Computed values

cubic HfAg2Zn [#225] / rVV10 / formation energy -0.01 eV per atom
orthorhombic Rb2NbCl3F [#71] / r²SCAN / formation energy -1.86 eV per atom
tetragonal AuIn2 [#140] / SevenNet-l3i5 (machine-learned potential) (remark: doubtful: it relaxed to a cell whose proportions differ from the given one's by over 8%) / formation energy -0.17 eV per atom; vs expt.: AuIn2 (Fm-3m): formation enthalpy = -18 kcal/mol (298.15 K)
monoclinic Sr4PdPt3As4 [#5] / rSCAN (remark: doubtful: it includes the strain energy of another functional's geometry) / formation energy -1.13 eV per atom
monoclinic TaW2CN2 [#8] / BEEF-vdW / formation energy -0.45 eV per atom
trigonal Ti3TaGa2N2 [#156] / LDA (remark: doubtful: it includes the strain energy of another functional's geometry) / formation energy -1.31 eV per atom
Ta2Ti3CN4 [P-6m2] / BEEF-vdW (remark: doubtful) / formation energy -1.06 eV per atom
monoclinic In3BSbPAs2 [#8] / LDA (remark: doubtful: it includes the strain energy of another functional's geometry) / formation energy 0.10 eV per atom
CaFePtSi2 [I-4m2] / GGA-PBEsol / formation energy -0.78 eV per atom
hexagonal ordered RbAgSe0.5Te0.5 [#187] / PET-OMAD-S (machine-learned potential) / formation energy -0.61 eV per atom
tetragonal YInGa2N4 [#82] / PET-MAD-S 1.6 (machine-learned potential) / formation energy -0.72 eV per atom
cubic Ru4AlGe3 [#229] / LDA / formation energy -0.40 eV per atom
monoclinic Sn2SiGe3 [#8] / LDA / formation energy 0.06 eV per atom
LiInS2 [P-4m2] / HSE06 / formation energy -1.06 eV per atom
orthorhombic Ti3Ir2CuGa2Al [#38] / SOGGA11 / formation energy -0.70 eV per atom
monoclinic Co3IrPt8 [#12] / r²SCAN / formation energy -0.08 eV per atom
tetragonal Au2CuAgIn8 [#139] / HSE06 / formation energy -0.16 eV per atom
monoclinic Be2Zn3Se3TeS [#8] / PET-OMat-S (machine-learned potential) / formation energy -0.69 eV per atom
rhombohedral PdSnS2 [#166] / BLYP / formation energy -0.18 eV per atom
Al3InS4Se2 [Cm] / HSE06 / formation energy -1.02 eV per atom
cubic ZrTiMoPd [#216] / rev-vdW-DF2 (remark: doubtful: it includes the strain energy of another functional's geometry) / formation energy -0.37 eV per atom
trigonal NbMoSeTe3 [#156] / vdW-DF-C09 / formation energy -0.46 eV per atom
tetragonal Si2CGe [#122] / PBEsol+D3 (remark: doubtful: it includes the strain energy of another functional's geometry) / formation energy 0.12 eV per atom
rhombohedral Cd7S6Se [#160] / BEEF-vdW / formation energy -0.68 eV per atom
cubic MgYAuGa [#216] / rSCAN / formation energy -0.69 eV per atom
monoclinic SrPbO3 [#12] / WC (remark: doubtful: it includes the strain energy of another functional's geometry) / formation energy -1.75 eV per atom; vs expt.: SrPbO3 (Pnma): formation enthalpy = -949.4 kJ/mol (powder, 298.15 K, isoperibol solution calorimetry in 6M HCl)
orthorhombic ordered AlAs0.4Sb0.6 [#44] / PET-OMat-S (machine-learned potential) / formation energy -0.26 eV per atom
orthorhombic Zr2W2C3 [#44] / vdW-DF2 (remark: doubtful: it includes the strain energy of another functional's geometry) / formation energy -0.33 eV per atom
tetragonal CdFeSn [#129] / optB86b-vdW (remark: doubtful: it includes the strain energy of another functional's geometry) / formation energy 0.18 eV per atom
trigonal AgGeBi [#156] / RPA@r²SCAN (remark: doubtful: it includes the strain energy of another functional's geometry) / formation energy 0.34 eV per atom
monoclinic AgSO3 [#11] / HSE06 / formation energy -0.48 eV per atom
Ag6TaNbS8 [P-4m2] / r²SCAN / formation energy -0.59 eV per atom